| compound | symmetry | system | theory | remark | result | measured |
|---|---|---|---|---|---|---|
| monoclinic ordered PtS₀.₂₅SeTe₀.₇₅ | Pm, monoclinic | +2.4% shear, axes [010] and [001] | PBE+D3(BJ) | - | total energy per atom referenced to zero strain 1.612 meV atom⁻¹; shear stress σs 1.030 GPa | - |
| monoclinic SnHfTe₂Se₂ | C2, monoclinic | -1.5% strain applied along the [100] axis | PET-MAD-S 1.6+D3(BJ) (machine-learned potential) | - | average volume per atom 34.3 Å3/atom | - |
| trigonal Sc₂Ge₂Te₅ | P3̄m1, trigonal | - | rev-vdW-DF2 | - | lattice parameter a 4.168 angstrom; lattice constant c 17.06 angstrom; mass density 5.649 g/cm^3; average distance from each atom to its closest neighbor 2.916 angstrom | - |
| CaPbZr2O6 | P4/mmm | - | SCAN | doubtful: it includes the strain energy of another functional's geometry | enthalpy of formation -3.11 eV/atom | - |
| trigonal Pb₃S₂Se | P3̄m1, trigonal | - | PBEsol | - | lattice parameter a 4.221 angstrom; lattice constant c 10.33 angstrom; mass density 7.965 g/cm^3; average distance from each atom to its closest neighbor 2.971 angstrom; minimum distance from Pb to its nearest neighbors 2.957 angstrom; longest Pb–neighbour distance in the first coordination sphere 3.037 angstrom | - |
| Sc3InAlN5 | R3m | - | LDA | - | average volume per atom 10.6 Å3/atom | - |
| monoclinic ordered Mg₀.₂₅Hg₀.₇₅S | Pm, monoclinic | - | PBEsol | - | enthalpy of formation -0.48 eV/atom | - |
| orthorhombic sodium oxide NaO | Immm, orthorhombic | - | PBE | - | electron effective mass m* 0.77 m0 | - |
| orthorhombic ordered Ba₀.₅Sr₀.₅ZnOS | Amm2, orthorhombic | under biaxial strain of -1.5% in the (001) plane | PBEsol | - | reciprocal of the direction-averaged inverse hole effective mass 0.632 m0; total energy per atom referenced to zero strain 3.509 meV atom⁻¹; avg. in-plane stress (+ = tension) -2.114 GPa | - |
| tetragonal molybdenum aluminum nitride MoAlN₂ | P4/mmm, tetragonal | at the lattice parameters of MoVN₂ | PBEsol+SOC | - | average band velocity magnitude at EF 5.503 10⁵ m/s | - |
| hexagonal Zr-Ru-Bi compound ZrRuBi | P6̄2m, hexagonal | at 4 gigapascals | PBEsol | - | average volume per atom 19.2 Å3/atom | - |
| InGaZnO4 | R3m | +1% uniaxial strain along [11-20], other dimensions held | PBE | - | average distance from each atom to its closest neighbor 2.016 angstrom; minimum distance from In to its nearest neighbors 2.219 angstrom; longest In–neighbour distance in the first coordination sphere 2.232 angstrom | - |
| monoclinic VNb₄C₂N₃ | Cm, monoclinic | under biaxial strain of -1% in the (001) plane | PBEsol | - | DOS near EF (about ±0.2 eV) 0.466 states/eV per atom; total energy per atom referenced to zero strain 4.194 meV atom⁻¹; avg. in-plane stress (+ = tension) -6.266 GPa | - |
| hexagonal MgCsCl₃ | P6₃/mmc, hexagonal | - | PBEsol | - | theoretical E_gap 4.95 eV | band gap 8.5 eV |
| rhombohedral Ni-Fe compound NiFe | R3̄m, rhombohedral | under biaxial strain of +0.8% in the (0001) plane | PBE | - | DOS near EF (about ±0.2 eV) 0.946 states/eV per atom; average band velocity magnitude at EF 3.345 10⁵ m/s; spin polarisation in the vicinity of the Fermi level -64.82 %; largest local magnetic moment (spin contribution) 2.587 Bohr magnetons; avg. in-plane stress (+ = tension) 2.752 GPa | unstrained NiFe (alloy, Fm-3m): ordered moment 2.6 μB (for Fe, neutron diffuse scattering) |
| tetragonal scandium titanium aluminum oxide ScTiAl₂O₆ | I4̄2m, tetragonal | at 5 gigapascals | LDA | - | average volume per atom 8.8 Å3/atom | - |
| half-Heusler HfPtGe | F-43m | - | PBE | - | average volume per atom 19.6 Å3/atom | - |
| zinc-blende ZnS | - | biaxially strained by +1% in the (111) plane, cell otherwise fixed | PBE0@PBE | - | theoretical E_gap 3.93 eV | unstrained ZnS (β, F-43m): band gap 3.6 eV (0 K) |
| Ta3MnS6 | P63/mcm | - | MACE-MPA-0 (machine-learned potential) | without LO-TO splitting | highest-frequency Γ mode without LO–TO splitting 355 cm⁻¹ | - |
| tetragonal silver indium silicide Ag₆InSi | P4/mmm, tetragonal | - | LDA | - | DOS near EF (about ±0.2 eV) 0.266 states/eV per atom | - |
| trigonal calcium cobalt zinc phosphide Ca₃Co₂Zn₂P₄ | P3̄m1, trigonal | - | PBE | - | magnetic moment 0.00 μB per atom | - |
| HfZr3O8 | Pmm2 | - | r2SCAN | - | average volume per atom 21.0 Å3/atom | - |
| tetragonal tin aluminum hafnium oxide SnAl₂HfO₆ | P4/mmm, tetragonal | - | MACE-MPA-0 (machine-learned potential) | - | stiffness matrix element C44 127.8 GPa; VRH Poisson's ratio 0.253; polycrystalline longitudinal sound velocity 6.924 km s⁻¹; transverse elastic wave velocity in the polycrystal 3.981 km s⁻¹; Debye temperature derived from elastic moduli 603.7 K | - |
| Ba2SnTiO6 | P4/mmm | at 8 GPa | PBE | - | theoretical E_gap 2.59 eV | - |